Calculated properties

We ran DFT-LDA on C16N8H48Br3Cl (P1) (remark: doubtful) and found that its hole conductivity effective mass (directional harmonic mean) is 5.783 mₑ.
When a neutral Te vacancy (3-fold site) in BiTeO4 (Cc) (24-atom cell, from the pure elements) is calculated with mBEEF (remark: doubtful: it includes the strain energy of another functional's geometry), the energy of formation is 6.2 eV.
When zirconium substituting for yttrium in SnYLa2N (P2/m) (on 1 of 6 sublattice sites) is calculated with DFT (r2SCAN), the energy of substitution is 0.8 eV.
We ran PET-MAD-S 1.6 (machine-learned potential) on In2PAs (P-6m2) and found that its cell volume per atom is 22 Å3/atom.
When a neutral vacancy on the lanthanum sublattice (14-fold site) in CoLa6Te2 (P31m) (27-atom supercell, elemental reference states) is calculated with DFT (PBEsol), the energy of formation is 1.9 eV.
We ran hybrid DFT (HSE06) on a (10-10) slab of RhNaRb2Br6 (~13 Å thick, indexed on the ordered crystal's axes, outermost Rb replaced by Cs) and found that its computed minimum direct band gap is 3.204 eV.
We ran DD-RSH-CAM on sulfur substituting for bromine in Tl5F3Br2 (C2/m) (with 25% sulfur) and found that its computed maximum gap around the Fermi energy is 1.543 eV and its computed E_LUMO − E_HOMO is 1.219 eV.
When GaN (P42/mnm) is calculated with TASK, the computed maximum gap around the Fermi energy is 3.072 eV and the computed E_LUMO − E_HOMO is 3.072 eV. In experiments on GaN (adamantine), the band gap is 3.4 eV (300 K).
We ran DFT-LDA on a neutral vacancy on the titanium sublattice in V8Ti2GeSi5 (P1) (calculated in a cell of 32 atoms) and found that its mean density of states in a window of roughly ±0.4 eV centred on E_F is 0.819 states/eV per atom.
When the AgLaSb2(1 0 0) surface (P4/nmm) (6.6-Å-thick slab) is calculated with WC, the work function φ is 4.2 eV.
We ran BLYP on carbon substituting for nitrogen (site 3 of 8) in Ti5Zr2HfN8 (R3m) (with 12.5% carbon) and found that its mean density of states in a window of roughly ±0.4 eV centred on E_F is 0.391 states/eV per atom.
We ran HSEsol on the GaSiO3(11-20) surface (P-31m) (9.4-Å-thick slab) and found that its VBM depth below vacuum is 8.2 eV.
When the Rb2TeO2F4(1 1 0) surface (C2/m) (20.7-Å-thick slab) is calculated with vdW-DF3-opt1, the VBM depth below vacuum is 5.9 eV.
We ran DFT (r2SCAN) on PtCu8 (I4/mmm) and found that its unit cell dimension a is 7.680 Å and its length of lattice vector c is 3.653 Å.
When the NbK2FrO4(1 0 0) surface (I-42m) (13.0-Å-thick slab) is calculated with hybrid DFT (HSE06), the computed band gap is 4.4 eV.
When phosphorus substituting for sulfur (site 1 of 3) in Pt3TeS3Se2 (P3m1) (on 1 of 12 sublattice sites) is calculated with rVV10, the mean density of states in a window of roughly ±0.4 eV centred on E_F is 0.265 states/eV per atom.
When the Cu2BaSe2(11-20) surface (P-3m1) (6.3-Å-thick slab) is calculated with HISS+SOC, the computed minimum direct band gap is 2.271 eV. As measured, bulk Cu2BaSe2 (Pnma) has a band gap of 1.63 eV (diffuse reflectance).
We ran hybrid DFT (HSE06) on In3Pd4MgBa2 (C222) and found that its mean density of states in a window of roughly ±0.4 eV centred on E_F is 0.444 states/eV per atom.
When Pb7S3Se4 (Cm) is calculated with SG4, the computed maximum gap around the Fermi energy is 0.267 eV and the computed E_LUMO − E_HOMO is 0.267 eV.
We ran PBEsol+DMFT on Ti5Te4 (I4/m) and found that its computed band gap is 0.0 eV.
When niobium substituting for aluminum in beta-AlAgO2 (on 1 of 8 sublattice sites) is calculated with PET-MAD-S 1.6+D3(BJ) (machine-learned potential), the energy of substitution is 2.6 eV.
When Sr3GeO (Imma) is calculated with DFT (r2SCAN), the unit cell dimension a is 7.119 Å, the unit-cell parameter b is 10.09 Å and the length of lattice vector c is 7.157 Å.
We ran DFT (PBEsol) on Al2NiMn (P4/mmm) and found that its mean density of states in a window of roughly ±0.4 eV centred on E_F is 0.492 states/eV per atom, its spin polarization around the Fermi energy is -24.40 %, its largest local magnetic moment (spin contribution) is 2.093 Bohr magnetons, its magnetocrystalline anisotropy energy (MAE, easy axis positive) is 0.103 meV/atom, its K_u is 1.356 MJ/m³ and its μ_orb of the most magnetic element is 0.025 Bohr magnetons.
We ran MN12-SX on a neutral Se-on-Si antisite in Ag2HgSiSe2Te2 (C2) (32-atom cell) and found that its computed maximum gap around the Fermi energy is 0.938 eV and its computed E_LUMO − E_HOMO is 0.938 eV.
When nickel substituting for palladium (4-fold site) in Pd2Si (P31m) (on 1 of 18 sublattice sites) is calculated with DFT-LDA, the mean density of states in a window of roughly ±0.4 eV centred on E_F is 0.234 states/eV per atom.
When Al7Ti8Ge (Fmmm) (intermediate defect pair) is calculated with r²SCAN+SOC, the mean density of states in a window of roughly ±0.4 eV centred on E_F is 0.743 states/eV per atom.
When TiZrHf2N4 (C2/m) is calculated with DFT (r2SCAN), the E_f is -2.0 eV atom⁻¹.
We ran DFT (PBEsol) on a (101) slab of Ag3Pd4 (film thickness ~8 Å, {771}-oriented with respect to the parent cubic axes, Au in place of the outermost Ag) and found that its mean density of states in a window of roughly ±0.2 eV centred on E_F is 0.986 states/eV per atom.
We ran DFT (r2SCAN) on gallium substituting for zinc (site 1 of 2) in ZnCd3S4 (P3m1) (on 1 of 6 sublattice sites) and found that its energy of substitution is 1.4 eV.
We ran BLYP on TiZrO4 (I41md) (remark: doubtful: it includes the strain energy of another functional's geometry) and found that its E_f is -3.3 eV atom⁻¹. In the lab, TiZrO4 (Pbcn) shows a formation enthalpy of -2024.1 kJ/mol (298 K).
When a neutral Zn interstitial in LaScZn2 (P4/mmm) (32-atom cell) is calculated with DFT-LDA, the mean density of states in a window of roughly ±0.4 eV centred on E_F is 0.819 states/eV per atom.
We ran DFT (PBEsol) on Pd4CoFe5 (Pmmm) and found that its computed band gap is 0.0 eV.